crystal; space group; system; measured; functional; atomic volume [Å3/atom]
Pt6AuSb; Fm-3m; -; -; SCAN+rVV10; 15.6
B7N5P2; I-4m2; at a pressure of 10 GPa; -; GFN1-xTB (tight binding); 7.3
Cs3TaS2Po2; Fmm2; -; -; DFT-r2SCAN; 45.9
NaLi2MoF6; R-3; ε_[0001] = -3%, uniaxial; -; DFT-PBEsol; 11.9
Y2Ru2Zn; Immm; -; -; MACE-MPA-0 (machine-learned potential); 20.3
GeSi3; R3m; -; -; GFN1-xTB (tight binding); 22.5
Ti6MoWCo4; I4/mmm; -; -; DFT-r2SCAN; 13.9
MgZnSeS; P1; ε_biax = +1.2% in the (001) plane; -; PET-MAD-S 1.6 (machine-learned potential); 22.6
Hf2MoAg; P4/mmm; -; -; rev-vdW-DF2; 18.7
FeCo2Sb; I4/mmm; -; -; CHGNet 0.3.0 (machine-learned potential); 13.4
Pt2CdZn; Pmmm; -; Pt2CdZn (P4/mmm): volume 15.22 Å³/atom (diffraction); DFT-PBEsol; 15.4
Mg2CdZn2O5; R-3m; -; -; DFT-PBEsol; 10.2
Si3P4; Fd-3m; -; -; DFT-r2SCAN; 17.1
stannite-type Cu2ZnSiTe4; -; -; -; DFT-PBEsol; 26.0
Ca2PtB; R3m; -; -; DFT-PBEsol; 22.9
B5P2AsBi2; C2; at a pressure of 10 GPa; -; PBEsol+D3(BJ); 13.6
CuO2F6; P-1; at a pressure of 1 GPa; -; rVV10; 11.3
Mo3AlGa2Sb3; Fmm2; -; -; DFT-HSE06; 16.9
InAuNiSn; P3m1; -; -; MACE-MPA-0 (machine-learned potential); 20.4
YBiO3; R-3; -; -; PET-OMat-S (machine-learned potential); 15.8
Nb2TiSiC4; P3m1; -; -; OFR2; 12.9
CaZrNb2B8; Immm; -; -; r2SCAN+SOC; 10.0
Sr2AlAu; Amm2; -; -; r2SCAN+SOC; 31.5
Sc2PdPtZn; Cm; -; -; DFT-HSE06; 18.1